Computed values

crystal; space group; case; theory; remark; mean atomic volume [Å^3/atom]; expt.
rock-salt TaC; No. 225; at 5 GPa; DFT (PBEsol); -; 10.8; TaC (Fm-3m) at ambient pressure: volume = 11.04 Å³/atom (diffraction)
ordered MoS1.25Se0.75; No. 156; (0001)-plane biaxial strain: -2.4%; GFN1-xTB (tight binding); doubtful: it relaxed to a cell whose proportions differ from the given one's by over 8%; 18.0; -
Pb2MgMoO6; No. 225; -; MACE-MPA-0 (machine-learned potential); -; 13.0; -
ordered ZnSn0.5Ge0.5N2; No. 7; -1% axial strain in the [100] direction; DFT (PBEsol); -; 12.3; -
cubic BaZrO3; No. 221; -1% axial strain in the [111] direction; MACE-MPA-0 (machine-learned potential); -; 15.4; unstrained BaZrO3 (Pm-3m): volume = 14.73 Å³/atom (diffraction)
Ga2AlP2As; No. 156; -2% axial strain in the [1-100] direction; DFT (PBEsol); -; 20.8; -
Zr4Ti3N7; No. 12; (001)-plane biaxial strain: +2%; DFT (PBEsol); -; 11.1; -
Sn; Ia-3; -; GFN1-xTB (tight binding); -; 30.0; Sn (I41/amd): volume = 27.05 Å³/atom (diffraction)
PdCoSi4; No. 166; at 10 GPa; r2SCAN meta-GGA; -; 13.3; -
AgScBr4; No. 166; -; PBE+D3(BJ); -; 25.5; -
Sn4ZnSe5; No. 139; at 1 GPa; r2SCAN meta-GGA; -; 26.0; -
Al2Se2Te; No. 166; -; PBE+D3; -; 23.6; -
Zr4WC5; No. 166; +1.5% axial strain in the [0001] direction; MACE-MPA-0 (machine-learned potential); -; 12.6; -
ordered Sc0.5In0.25Ga0.25N; No. 10; -; DFT (PBEsol); -; 11.1; -
NbAl12; No. 204; -; SevenNet-0 (machine-learned potential); -; 16.9; -
Si3TiO8; No. 215; -; MACE-MPA-0 (machine-learned potential); -; 8.1; -